DFT results

## rock-salt SrTe
r2SCAN+D3(BJ) results
ν (Hill average): 0.238
longitudinal wave velocity of the polycrystalline aggregate: 3.751 km s⁻¹
isotropic aggregate VS: 2.199 km s⁻¹
Debye characteristic temperature from elastic data: 217.8 K

## PtCo2NiSi4 (space group Pm)
PBE results
ΔEf: -0.6 eV per atom

## Sn2S3Se (space group #156)
PBE+D3(BJ) results
mean atomic volume: 22 Å³ per atom

## Hf2Sn2S3Se5, sheet
r²SCAN results
ionization potential (IP): 6.3 eV

## VW2NbS8 (space group Pmm2), -0.8% biaxial strain in the (010) plane
PBE+D3(BJ) results
distance from S to its farthest first-shell neighbor: 2.432 Å
ε⊥ (normal to the (010) plane): 0.198 %

## In6P5As (space group #21), +2% biaxial strain in the (001) plane
PET-OMAD-S (machine-learned potential) results
mean atomic volume: 26 Å³ per atom

## WMo (space group Cmmm), -2.4% biaxial strain in the (001) plane
LAK results
N(E) within ~0.2 eV of EF: 0.464 states/eV per atom
strain energy: 29.30 meV/atom
mean biaxial stress (tension positive): -12.59 GPa

## MoWO5 (space group #107)
LDA results
ΔEf: -2.2 eV per atom

## Li3AuI4 (space group I4/mmm)
PET-MAD-S 1.6 (machine-learned potential) results
K0: 26 GPa

## HgZn3S2Se2 (space group #156)
WC results
mean atomic volume: 22 Å³ per atom

## AlGaO3 (space group #161), -1% biaxial strain in the (11-20) plane
PBEsol results
strain energy: 2.724 meV/atom
mean biaxial stress (tension positive): -4.505 GPa

## WMoS4, atomically thin sheet
PBE+U results
remark: without LO-TO splitting
highest phonon wavenumber at q = 0 (without LO–TO splitting): 446 cm^-1

## ZrNb2TiSi4 (space group #25)
PBE results
ΔEf: -0.4 eV per atom

## NbNiAl2 (space group #225)
r²SCAN results
lowest Γ-point phonon frequency excluding acoustic modes (imaginary reported as negative): 144.4 cm^-1

## HfNbTi2O8 (space group #35), at 10 GPa
optB88-vdW results
maximum local spin moment: 0.214 μB

## WSTe (space group #160), +0.75% shear strain between [0001] and [1-100]
PBE+D3(BJ) results
computed direct gap Eg,dir: 1.653 eV

## Cr2F5 (space group #15), -2.25% uniaxial strain along [010], other dimensions held
PBE results
mean distance to the closest neighbouring atom: 1.932 Å
shortest Cr–X distance (X in the first shell): 1.908 Å
distance from Cr to its farthest first-shell neighbor: 1.987 Å

## MnP-type PdGe, +3.6% shear strain between [100] and [001]
PET-OMAD-S (machine-learned potential) results
strain energy: 4.990 meV/atom
tangential stress: 2.749 GPa

## Y2O3 (space group #60)
HSE06@PBE results
computed Eg: 6.2 eV
measured: Y2O3 (bixbyite, Ia-3): band gap 5.5 eV

## InGa2Al3N6 (space group #156), -1.6% biaxial strain in the (11-20) plane
MACE-MPA-0 (machine-learned potential) results
strain energy: 6.204 meV/atom
mean biaxial stress (tension positive): -5.249 GPa

## BiSb3Se6 (space group R3m)
PET-OMAD-S+D3(BJ) (machine-learned potential) results
ΔEf: -0.3 eV per atom

## Al4SeS3 (space group #187)
RPBE+D3 results
mean atomic volume: 23 Å³ per atom

## PdSi (space group #59), at 8 GPa
vdW-DF-cx results
N(E) within ~0.2 eV of EF: 0.244 states/eV per atom
mean carrier speed at the Fermi energy: 7.255 10⁵ m/s

## beta-FeB, +1% biaxial strain in the (001) plane
PBE results
magnetic moment per atom: 0.6 μB/atom
measured: unstrained FeB (Pnma): saturation moment per atom 0.56 μB (extrapolated to 0 K)

## W2NbMoGe2Si6 (space group #6), -1% biaxial strain in the (001) plane
PBEsol results
unit-cell parameter a: 6.422 Å
unit-cell edge length b: 3.202 Å
cell length c: 8.035 Å
mass density: 8.746 g/cm³
mean distance to the closest neighbouring atom: 2.607 Å
shortest W–X distance (X in the first shell): 2.594 Å

## zincospiroffite (Zn2Te3O8), +3% biaxial strain in the (001) plane
PBEsol results
electron effective mass: 1.08 m_0

## BaSnP2O8 (space group #12)
PBE results
remark: doubtful
hole effective mass (harmonic mean over directions): 2.395 m_0

## low kalsilite (KAlSiO4), -1% biaxial strain in the (11-20) plane
PBEsol results
hole effective mass (harmonic mean over directions): 1.967 m_0
strain energy: 1.664 meV/atom
mean biaxial stress (tension positive): -1.617 GPa

## Mo2MnFe (space group P4/mmm)
vdW-DF-C09 results
N(E) within ~0.2 eV of EF: 1.177 states/eV per atom
mean carrier speed at the Fermi energy: 2.534 10⁵ m/s
spin polarization around the Fermi energy: 18.76 %
maximum local spin moment: 1.862 μB

## InGaAl2O6 (space group #8), +1% biaxial strain in the (001) plane
LDA results
unit-cell parameter a: 11.47 Å
unit-cell edge length b: 3.014 Å
cell length c: 6.125 Å
mass density: 5.439 g/cm³
mean distance to the closest neighbouring atom: 1.866 Å
shortest O–X distance (X in the first shell): 1.744 Å

## BaSrRu2O6 (space group Imm2), at 5 GPa
rev-vdW-DF2 results
N(E) within ~0.2 eV of EF: 0.529 states/eV per atom
spin polarization around the Fermi energy: -3.74 %
maximum local spin moment: 1.106 μB

## Cs3Bi7Se12 (space group #8), -1% uniaxial strain along [100]
PBEsol results
unit-cell parameter a: 26.94 Å
unit-cell edge length b: 4.192 Å
cell length c: 13.19 Å
mass density: 6.552 g/cm³
mean distance to the closest neighbouring atom: 2.940 Å
shortest Se–X distance (X in the first shell): 2.787 Å
measured: Cs3Bi7Se12 (Cm): a = 27.733, b = 4.177, c = 13.286 Å (293 K, X-ray diffraction, on the paper's own axes)